Simulation summary

CsTiCl$_{3}$ (cesium titanium trichloride) (Pm-3m) by r²SCAN+U → volume 27.5 Å³/atom
Ca$_{2}$GeO$_{4}$ (calcium orthogermanate) (Fd-3m) by r2SCAN → volume 12.9 Å³/atom [expt.: Ca2GeO4 (Pnma): volume 14.46 Å³/atom (295 K, diffraction)]
Nb2PSe2 (P21/m) by r2SCAN → volume 19.9 Å³/atom
Si$_{30}$BC$_{28}$N (P3) by r2SCAN → volume 10.4 Å³/atom
AlSiCN (P3m1) by r²SCAN+rVV10 → volume 10.6 Å³/atom
K$_{2}$Ag$_{2}$PdTe$_{3}$ (P-4m2) by r2SCAN → volume 28.6 Å³/atom
Cs$_{12}$O$_{3}$Te$_{2}$ (R-3m) by r²SCAN+rVV10 → volume 49.6 Å³/atom
NaZr$_{27}$Bi$_{18}$N$_{18}$ (P3m1) by r2SCAN → volume 20.4 Å³/atom
MgBe$_{2}$N$_{2}$ (P6$_{3}$/mmc) by r2SCAN → volume 7.7 Å³/atom [expt.: MgBe2N2 (P-3m1): volume 7.70 Å³/atom (diffraction)]
W$_{3}$TeS$_{5}$ (Cmc2$_{1}$) by r²SCAN+rVV10 → volume 19.6 Å³/atom
NaCa$_{12}$BiSn$_{4}$Te$_{18}$ (P4/mmm) by r2SCAN → volume 32.7 Å³/atom
La$_{2}$Th$_{3}$CN$_{4}$ (R-3m) by r2SCAN → volume 18.2 Å³/atom
RbCa$_{2}$Th$_{2}$Ti$_{4}$VO$_{16}$ (P2$_{1}$/c) by r2SCAN → volume 12.8 Å³/atom
Ca$_{5}$Sc$_{2}$O$_{8}$ (C2/m) by PBE0 → volume 13.7 Å³/atom
FeNi$_{3}$ (C2/m) by r2SCAN → volume 10.9 Å³/atom [expt.: FeNi3 (Pm-3m): volume 11.14 Å³/atom (diffraction)]
BaTi$_{5}$O$_{11}$ (barium pentatitanate) (P2$_{1}$/c) by HSE06 → volume 11.8 Å³/atom [expt.: volume 11.77 Å³/atom (diffraction)]